DFT results

Task: estimate the PBEsol result for a sheet of GeBi2Te4 (uniaxial Δa/a0 = +1%, with a the shortest lattice vector).
Answer: E(ε) − E(0) 0.474 meV/atom and 2D uniaxial stress σ (positive in tension) 0.804 N/m

Task: estimate the PBE0@PBE result for SnSiO4 (space group P-3m1).
Answer: computed E_gap 4.3 eV

Task: estimate the SevenNet-l3i5 (machine-learned potential) result for orthorhombic Pb3HfTi2O9 (space group No. 65) (under 2 GPa).
Answer: mean atomic volume 13 Å³/atom

Task: estimate the SevenNet-0 (machine-learned potential) result for dhcp Al (space group P63/mmc).
Answer: mean atomic volume 16 Å³/atom
In the lab, Al (Fm-3m) shows a volume of 16.41 Å³/atom (diffraction).

Q: What does PBEsol give for a sheet of BiSbTe3 (biaxially strained in plane by +1%)?
A: The average nearest-neighbour interatomic distance is 3.048 angstrom, the distance between the outermost atomic planes is 7.354 angstrom, the distance from bismuth to the closest atom in its first coordination shell is 3.044 angstrom and the d_max from Bi to its first coordination shell is 3.230 angstrom.

Q: What does PBE give for tetragonal Pb2Ga (space group No. 139)?
A: The E_f is 0.0 eV per atom.

Task: estimate the PBE result for hexagonal Sc3AlN4 (space group No. 187).
Answer: Debye temperature ΘD from the average sound velocity 650.8 K

Task: estimate the PBE result for cubic ZrN.
Answer: near-Fermi-level density of states (DOS, window half-width ≈ 0.2 eV) 0.335 states/eV per atom, average Fermi velocity 10.19 10⁵ m/s, polycrystalline shear modulus in the Voigt-Reuss-Hill approximation 150.3 GPa, aggregate Young's modulus Y (VRH) 376.5 GPa, second-order elastic constant C11 536.2 GPa and second-order elastic constant C12 112.3 GPa
Measurements on ZrN (Fm-3m) find a shear modulus of 159 GPa (NaCl type), a Young's modulus of 510 GPa (fcc), a C11 of 471 GPa (rock salt) and a C12 of 88 GPa (295 K, neutron scattering).